YInAl2N4 (space group P2/m) by PBEsol -> hole effective mass (harmonic mean over directions) 0.577 mₑ, modulus of rigidity (Hill average) 123.8 GPa, E_Hill 309.2 GPa, Poisson's ratio (Hill) 0.248, isotropic aggregate VP 7.842 km s⁻¹
LaScO3 (space group I4/mcm) by HSE06 -> calculated Eg^dir 4.709 eV [expt.: LaScO3 (Pnma): band gap = 6.0 eV (onset of optical conductivity)]
CuFe2Co2Ni7 (space group P-4m2), strained +2.25% in shear between [110] and [001] by PBEsol -> density of states N(E) averaged over approximately EF ± 0.4 eV 0.992 states/eV per atom, spin polarization near the Fermi level -55.15 %, largest single-site spin moment (m_max) 2.632 Bohr magnetons, strain energy per atom 2.559 meV atom⁻¹, shearing stress 3.463 GPa
AgLiTa2O6 (space group Cmmm) by MACE-MPA-0+D3(BJ) (machine-learned potential) -> lowest optical phonon frequency at Γ (imaginary shown as negative) -211.6 cm-1
Hf2HF (space group P-4m2), at 6 GPa by PBE -> cell parameter a 3.206 Å, c lattice constant 5.230 Å, D_calc 11.65 g/cm3, ⟨dNN⟩ 2.013 Å
TlAlSe2 (space group I4/mcm), (100) in-plane biaxial strain of +1.5% by PBEsol -> calculated bandgap energy 0.42 eV
CdZnS2 (space group P-4m2) by PBE -> formation enthalpy -0.70 eV per atom
Ta3Mo2CrN6 (space group P3m1) by MACE-MPA-0 (machine-learned potential) -> modulus of rigidity (Hill average) 154.6 GPa, E_Hill 406.7 GPa, c11 569.1 GPa, c12 260.0 GPa, c13 244.6 GPa, c33 671.3 GPa
rock-salt ScN (space group Fm-3m), ε_[001] = +3%, uniaxial by PBE -> D_calc 4.205 g/cm3, ⟨dNN⟩ 2.240 Å, shortest Sc nearest-neighbour distance 2.240 Å, longest center-to-vertex distance in the Sc coordination polyhedron 2.321 Å, mean ε_trans -0.590 % [expt.: unstrained ScN (cubic, Fm-3m): density = 4.21 g/cm³ (theoretical density)]
In5Ga3O12 (space group P1), (001) in-plane biaxial strain of -1% by PBE -> longest center-to-vertex distance in the In coordination polyhedron 2.487 Å, (001) out-of-plane strain 1.246 %
ScHf2Nb (space group Pmm2), -3% biaxial strain in the (001) plane by MS2 -> atomic volume 20.4 Å³ per atom
TiTaC2 (space group P4/mmm) by PBEsol -> D_calc 10.01 g/cm3, ⟨dNN⟩ 2.183 Å, cell parameter a 3.099 Å, c lattice constant 4.366 Å, mean Ta-site bond distance (CN = 6) 2.188 Å
Ta2NbCrN4 (space group P3m1), -0.75% biaxial strain in the (11-20) plane by PBE -> density of states N(E) averaged over approximately EF ± 0.2 eV 0.336 states/eV per atom, spin polarization near the Fermi level -5.56 %, largest single-site spin moment (m_max) 1.505 Bohr magnetons, strain energy per atom 1.623 meV atom⁻¹, average in-plane normal stress (+ tensile, − compressive) -2.678 GPa
BiSb5Te6 (space group P3m1) by PBE+D3(BJ) -> formation enthalpy -0.13 eV per atom
Sn2HfZrO6 (space group P4mm) by PBEsol -> average electron effective mass 0.33 mₑ
Hg3S2Se (space group R3) by PET-MAD-S 1.6+D3(BJ) (machine-learned potential) -> c44 9.78 GPa, Poisson's ratio (Hill) 0.395, isotropic aggregate VP 3.004 km s⁻¹, polycrystalline shear wave velocity 1.252 km s⁻¹, Debye temperature derived from elastic moduli 140.8 K
Y2ScGaN4 (space group R-3m) by mBJ -> calculated bandgap energy 1.52 eV
WSSe (space group R3m), at 3 GPa by GLLB-SC -> calculated bandgap energy 1.06 eV [expt.: WSSe (R3m): optical gap = 1.77 eV (film, 1 layer, 295 K, micro-photoluminescence peak)]
GeGa2Te4 (space group I-4m2) by PBEsol -> D_calc 6.475 g/cm3, ⟨dNN⟩ 2.792 Å, cell parameter a 5.736 Å, c lattice constant 11.26 Å, mean Ga-site bond distance (CN = 6) 2.840 Å
TaW4Ru3 (space group P4/mmm) by PBEsol -> atomic volume 15.1 Å³ per atom
Os (space group P6_3/mmc) by PET-OMat-S (machine-learned potential) -> modulus of rigidity (Hill average) 240.7 GPa, E_Hill 597.2 GPa, c11 686.4 GPa, c12 220.7 GPa, c13 213.1 GPa, c33 792.6 GPa [expt.: shear modulus = 275.2 GPa (single crystal, Hill average of measured single-crystal constants), Young's modulus = 675.2 GPa (single crystal, Hill average of measured single-crystal constants), C11 = 749.5 GPa (single crystal, 300 K), C12 = 229.9 GPa (single crystal, 300 K), C13 = 217.8 GPa (single crystal, 300 K), C33 = 819.9 GPa (single crystal, 300 K)]
InBNP (space group P-6m2) by rev-vdW-DF2 -> D_calc 4.083 g/cm3, ⟨dNN⟩ 2.364 Å, cell parameter a 4.138 Å, c lattice constant 4.680 Å, mean In-site bond distance (CN = 3) 2.356 Å
MnAl2O4 spinel (space group Fd-3m) by MACE-MPA-0 (machine-learned potential) -> atomic volume 10.2 Å³ per atom
Fe3Cu4In (space group Pmmm) by r2SCAN -> DOS(EF) 0.568 states/eV per atom, spin polarization near the Fermi level -48.49 %, largest single-site spin moment (m_max) 2.876 Bohr magnetons